Computed values

LDA gives beta-PbO2 in P4_2/mnm (-2.4% isotropic strain within the (100) plane) an atomic volume of 13.6 Å^3/atom. When unstrained PbO2 (P42/mnm) is measured, the volume is 13.88 Å³/atom (diffraction).